DFT results

| Compound | Symmetry | System | Functional | Mean atomic volume [Å3/atom] | observed |
|---|---|---|---|---|---|
| Ti2NbCN2 | P3m1 | - | PET-OMAD-S (machine-learned potential) | 10 | - |
| RuCuAl₂ intermetallic | P4/mmm | - | PBEsol | 13 | - |
| NiCuRu intermetallic | P3m1 | - | LDA | 12 | - |
| zincblende beryllium sulphide | F-43m | under 12 GPa pressure | revPBE | 13 | - |
| Cd2SSe | P-4m2 | - | MACE-MPA-0 (machine-learned potential) | 28 | - |
| half-Heusler NiSiTi | - | under 15 GPa pressure | r2SCAN | 13 | NiSiTi (Pnma) at ambient pressure: volume 13.19 Å³/atom (diffraction) |
| InTe | Fm-3m | at 4 GPa | PBEsol | 27 | InTe (Fm-3m) at ambient pressure: volume 29.22 Å³/atom (diffraction) |
| MgS (magnesium sulphide) | F-43m | - | PBE | 23 | MgS (Fm-3m): volume 17.61 Å³/atom (diffraction) |
| LaSn₂Pb intermetallic | P4/mmm | - | LDA | 27 | - |
| SrAg₂Ge₂ (strontium silver germanide) | I4/mmm | - | r2SCAN | 22 | volume 21.49 Å³/atom (diffraction) |
| zinc-blende ZnSe | F-43m | -0.75% biaxial strain in the (001) plane | PBEsol | 22 | unstrained ZnSe (F-43m): volume 22.76 Å³/atom (diffraction) |
| PtRu₃ intermetallic | Pmmm | - | r2SCAN | 14 | - |